cubic GeS (Fm3̄m) | rSCAN | cell volume per atom 19.5 A^3/atom; vs experiment: GeS (Pnma): volume 20.54 Å³/atom (diffraction)